DFT results

Q: What does DFT-r2SCAN give for ErGa$_{3}$ (space group Pm-3m)?
A: The energy of formation is -0.5 eV per atom.
In the lab, ErGa3 (Pm-3m) shows a formation enthalpy of -206.4 kJ/mol, or -0.5348 eV/atom (high-temperature direct synthesis calorimetry).

Q: What does DFT-r2SCAN give for ordered VGe$_{0.5}$Si$_{1.5}$ (space group P4mm)?
A: The shear modulus is 132 GPa and the Young's modulus is 315 GPa.

Task: estimate the DFT-PBEsol result for the (101) surface of K4AgAu (space group I422).
Answer: surface energy 0.1 J/m²

Q: What does r²SCAN+rVV10 give for ordered Mg$_{0.5}$Cd$_{1.5}$GeTe$_{1.5}$Se$_{1.5}$ (space group R3m)?
A: The volume is 29 Å³ per atom.

Task: estimate the DFT-r2SCAN result for KCuCdTe2 (space group Pnma).
Answer: net moment 0.0 μB per atom

Task: estimate the DFT-r2SCAN result for NiIr2S4 (space group Fd-3m).
Answer: density 8.12 g/cm³, energy above competing phases 14 meV/atom, cohesive energy 4.85 eV/atom and states at Fermi level 0.43 per eV per atom

Task: estimate the r²SCAN+U result for Cu$_{2}$Gd$_{2}$LaO$_{10}$SrTa (space group P-1).
Answer: lowest optical vibration at Γ 30 cm⁻¹

Q: What does DFT-HSE06 give for tetragonal thallium indium diselenide?
A: The computed band gap is 1.2 eV.
Experiment gives it a band gap of 1.1 eV.

Q: What does r²SCAN+U+rVV10 give for BrCl$_{8}$NaTi$_{2}$ (space group C2/c)?
A: The energy of formation is -1.7 eV per atom.

Task: estimate the HSE06, on the structure from r²SCAN, of the electrons alone, at long wavelengths result for FK$_{5}$O$_{27}$V$_{10}$ (space group Pm).
Answer: birefringence in HSE06 0.411 and refractive index in HSE06 1.889

Q: What does r²SCAN+rVV10 give for the (0001) surface of Li3YSb2 (space group P-3m1) (another cut)?
A: The surface energy is 0.8 J/m².

Q: What does r²SCAN's bands fitted to HSE06's (with spin-orbit coupling) give for Se$_{4}$Sn$_{2}$Zr (space group C2/m)?
A: The band gap of the bands used, in HSE06 with spin-orbit coupling is 1.16 eV.

Q: What does DFT-HSE06 give for Co$_{5}$Ge$_{5}$Li$_{3}$MgV$_{4}$ (space group Imm2)?
A: The computed band gap is 1.0 eV.

Q: What does DFT-r2SCAN give for LiSe$_{2}$Zr (space group P-3m1)?
A: The net moment is 0.0 μB per atom.

Task: estimate the r²SCAN+U+rVV10 result for Cl$_{5}$CuTe (space group C2).
Answer: density 3.48 g/cm³ and energy above competing phases 33 meV/atom

Task: estimate the DFT-r2SCAN result for CoFe$_{2}$Ni$_{3}$Pt$_{3}$ (space group C2).
Answer: net moment 1.3 μB per atom

Q: What does DFT-PBEsol give for ditantalum silicide (Ta$_{2}$Si) (space group I4/mcm)?
A: The energy of formation is -0.6 eV per atom.
In experiments on it, the formation enthalpy is -29.3 kcal/mol (298 K).

Q: What does isotropic Eliashberg theory in PBEsol give for Al$_{2}$NY$_{6}$ (space group Fm-3m)?
A: The superconducting temperature by isotropic Eliashberg theory is 0.3 K.

Task: estimate the DFT-r2SCAN result for CNZr$_{2}$ (space group P6$_{3}$/mmc).
Answer: shear modulus 126 GPa and Young's modulus 320 GPa

Q: What does DFT-r2SCAN give for the (10-14) surface of BiInSe2 (space group R-3m)?
A: The surface energy is 0.2 J/m².

Q: What does r²SCAN, from the elastic constants give for AlB$_{2}$CoO$_{6}$ (space group P2/c)?
A: The longitudinal sound speed of a polycrystal is 10.15 km/s, the shear sound speed of a polycrystal is 6.05 km/s and the Debye temperature from the elastic constants is 990 K.

Task: estimate the DFT-r2SCAN result for NaPd3Pb5 (space group P6/mmm).
Answer: highest vibration at Γ, without the longitudinal shift 199 cm⁻¹, lowest optical vibration 13 cm⁻¹ and frequency of Na in step with its own copies 78 cm⁻¹

Task: estimate the DFT-r2SCAN result for Ni$_{3}$Sb$_{3}$Sr (space group Pm-3).
Answer: density 6.42 g/cm³, energy above competing phases 192 meV/atom, cohesive energy 3.63 eV/atom and states at Fermi level 0.67 per eV per atom

Q: What does DFT-r2SCAN give for AgAl$_{4}$Na$_{2}$Si$_{2}$ (space group P4/nmm)?
A: The bulk modulus is 52 GPa.

Task: estimate the r²SCAN+rVV10 result for LiPt$_{2}$ (0001) (space group R-3m).
Answer: surface energy 0.9 J/m²

Task: estimate the r²SCAN+rVV10 result for Bi$_{2}$F$_{4}$S (11-20) (space group R3m).
Answer: surface energy 0.6 J/m²

Task: estimate the Boltzmann equation in the hybrid HSE06, with Al's mass set to 70 result for delafossite CuAlO2 (space group R-3m) (temperature: 300, mass of: Al, mass: 70.0).
Answer: mean lattice thermal conductivity at 300 K by the Boltzmann equation in HSE06, with one element's mass changed 47.32 W/(m K), lattice thermal conductivity in its best direction at 300 K by the Boltzmann equation in HSE06, with one element's mass changed 63.70 W/(m K), lattice thermal conductivity in its worst direction at 300 K by the Boltzmann equation in HSE06, with one element's mass changed 39.12 W/(m K), ratio of the best direction's lattice thermal conductivity to the worst's at 300 K by the Boltzmann equation in HSE06, with one element's mass changed 1.63, mean lattice thermal conductivity with one isotope of each element at 300 K by the Boltzmann equation in HSE06, with one element's mass changed 48.00 W/(m K) and mean width of the phonons, as a share of their frequency, at 300 K by the Boltzmann equation in HSE06, with one element's mass changed 1.12 %

Q: What does DFT-r2SCAN give for InNbO4 (space group P2/c) (temperature: 300)?
A: The lattice thermal conductivity in its best direction at 300 K by the Boltzmann equation in r2SCAN is 12.22 W/(m K), the mean lattice thermal conductivity with one isotope of each element at 300 K by the Boltzmann equation in r2SCAN is 9.59 W/(m K), the share of the heat-carrying phonons' scattering that is by four-phonon collisions at 300 K by the Boltzmann equation in r2SCAN is 4.1 %, the free path beyond which half of the heat is carried at 300 K by the Boltzmann equation in r2SCAN is 37.5 nm, the lattice thermal conductivity along a at 300 K by the Boltzmann equation in r2SCAN is 9.88 W/(m K) and the lattice thermal conductivity along b at 300 K by the Boltzmann equation in r2SCAN is 6.67 W/(m K).

Task: estimate the DFT-r2SCAN result for La$_{6}$O$_{26}$Sr$_{21}$ (110) (space group I4/mmm).
Answer: work function 2.9 eV

Task: estimate the Boltzmann equation in r²SCAN result for As$_{12}$Fe$_{3}$RhY (space group R-3) (temperature: 300).
Answer: mean lattice thermal conductivity in r2SCAN at 300 K 1.75 W/(m K), lattice thermal conductivity in its worst direction at 300 K by the Boltzmann equation in r2SCAN 1.72 W/(m K), ratio of the best direction's lattice thermal conductivity to the worst's at 300 K by the Boltzmann equation in r2SCAN 1.04, mean width of the phonons, as a share of their frequency, at 300 K by the Boltzmann equation in r2SCAN 2.22 % and share of the lattice thermal conductivity that is tunnelling between modes at 300 K by the Boltzmann equation in r2SCAN 16.78 %

Q: What does r²SCAN+rVV10 give for Tl3InNb4O8F8 (space group P1)?
A: The volume is 15 Å³ per atom.

Task: estimate the r²SCAN+rVV10 result for Hf$_{2}$Pb$_{3}$S$_{7}$ (space group Pnma).
Answer: net moment 0.0 μB per atom